ThCr2Si2-type Ni2LaAs2, (001) biaxial strain, ε = +1.5%; r2SCAN; unit cell dimension a 4.175 Å; c lattice constant 9.970 Å; density ρ 7.760 g/cm³; average nearest-neighbour interatomic distance 2.546 Å; smallest first-neighbour distance of nickel 2.370 Å; longest Ni bond length in the first coordination shell 2.370 Å [measured: unstrained Ni2LaAs2 (tetragonal ThCr2Si2-type, I4/mmm): c = 9.93 Å (diffraction)]
Al8P4As3Sb (P3m1), uniaxial [11-20] strain of -2.25%; r2SCAN; unit cell dimension a 3.975 Å; c lattice constant 26.29 Å; density ρ 3.217 g/cm³; average nearest-neighbour interatomic distance 2.405 Å; smallest first-neighbour distance of antimony 2.546 Å; longest Sb bond length in the first coordination shell 2.650 Å
TaNb2 (C2/m); r2SCAN; unit cell dimension a 4.668 Å; length of lattice vector b 4.661 Å; c lattice constant 5.483 Å; density ρ 11.27 g/cm³; average nearest-neighbour interatomic distance 2.849 Å; interaxial angle β in the conventional cell 115.1 deg
Ba3Sc2ZrO9 (P-3m1); r2SCAN; unit cell dimension a 5.922 Å; c lattice constant 7.265 Å; density ρ 5.548 g/cm³; average nearest-neighbour interatomic distance 2.261 Å; smallest first-neighbour distance of scandium 2.093 Å; longest Sc bond length in the first coordination shell 2.102 Å
Ir5Ta3 (Amm2), under 12 GPa; r2SCAN; unit cell dimension a 4.484 Å; length of lattice vector b 5.543 Å; c lattice constant 9.549 Å; density ρ 21.05 g/cm³; average nearest-neighbour interatomic distance 2.694 Å; smallest first-neighbour distance of iridium 2.685 Å
Ag2SiS3 (C2/c); HSE06; unit cell dimension a 11.38 Å; length of lattice vector b 7.290 Å; c lattice constant 6.359 Å; density ρ 4.305 g/cm³; average nearest-neighbour interatomic distance 2.253 Å; interaxial angle β in the conventional cell 96.03 deg [measured: Ag2SiS3 (monoclinic, P21/c): density 4.3988 g/cm³ (calculated from X-ray cell)]
tetragonal CHN (I4mm), at 3 GPa; HSE06+D3; unit cell dimension a 3.940 Å; c lattice constant 4.164 Å; density ρ 1.389 g/cm³; average nearest-neighbour interatomic distance 1.104 Å; smallest first-neighbour distance of carbon 1.083 Å; longest C bond length in the first coordination shell 1.148 Å [measured: CHN (phase I (tetragonal, high-temperature), I4mm) at ambient pressure: a = 4.63, c = 4.34 Å (diffraction)]
CuNaSe (Cmcm), under 8 GPa; r2SCAN; unit cell dimension a 5.472 Å; length of lattice vector b 7.086 Å; c lattice constant 5.503 Å; density ρ 5.152 g/cm³; average nearest-neighbour interatomic distance 2.428 Å; smallest first-neighbour distance of selenium 2.258 Å
NbSc3O (Pm-3m); r2SCAN; unit cell dimension a 4.426 Å; density ρ 4.669 g/cm³; average nearest-neighbour interatomic distance 2.396 Å
SrO3 (Aea2), under 5 GPa; r2SCAN; unit cell dimension a 5.591 Å; length of lattice vector b 6.570 Å; c lattice constant 5.789 Å; density ρ 4.236 g/cm³; average nearest-neighbour interatomic distance 1.700 Å; smallest first-neighbour distance of strontium 2.467 Å
Pt4Si3Ge (Pm), uniaxial [001] strain of -2%; r2SCAN; unit cell dimension a 5.689 Å; length of lattice vector b 3.662 Å; c lattice constant 5.888 Å; density ρ 12.69 g/cm³; average nearest-neighbour interatomic distance 2.422 Å; smallest first-neighbour distance of platinum 2.398 Å
Zr3SiSe (Cmcm), (001) biaxial strain, ε = +0.8%; r2SCAN; unit cell dimension a 3.697 Å; length of lattice vector b 12.54 Å; c lattice constant 9.049 Å; density ρ 6.025 g/cm³; average nearest-neighbour interatomic distance 2.643 Å; smallest first-neighbour distance of zirconium 2.526 Å
CsKLi2ZrSe4 (P2), -2% uniaxial strain along [100]; r2SCAN; unit cell dimension a 6.211 Å; length of lattice vector b 6.327 Å; c lattice constant 7.565 Å; density ρ 3.566 g/cm³; average nearest-neighbour interatomic distance 2.788 Å; smallest first-neighbour distance of potassium 3.540 Å
PdRb2F6 (P-3m1), under 5 GPa; r2SCAN; unit cell dimension a 5.713 Å; c lattice constant 4.549 Å; density ρ 5.053 g/cm³; average nearest-neighbour interatomic distance 2.105 Å; average Rb-site bond length (12 nearest neighbors) 2.854 Å
Zn3Ca2SrBa6 (Cmm2), (001) biaxial strain, ε = +1.5%; r2SCAN; unit cell dimension a 5.772 Å; length of lattice vector b 17.36 Å; c lattice constant 10.82 Å; density ρ 3.640 g/cm³; average nearest-neighbour interatomic distance 3.528 Å; smallest first-neighbour distance of calcium 3.219 Å
CaAg2GeSi (I4mm); r2SCAN; unit cell dimension a 4.282 Å; c lattice constant 10.73 Å; density ρ 6.017 g/cm³; average nearest-neighbour interatomic distance 2.610 Å